Task: estimate the r2SCAN+rVV10 result for ScTe (P4/nmm).
Answer: mean atomic volume 25.1 Å^3/atom
Measurements on ScTe (P63/mmc) find a volume of 24.71 Å³/atom (293 K, diffraction).

Task: estimate the r2SCAN+rVV10 result for Li2BaSnS4 (I-42m).
Answer: mean atomic volume 23.6 Å^3/atom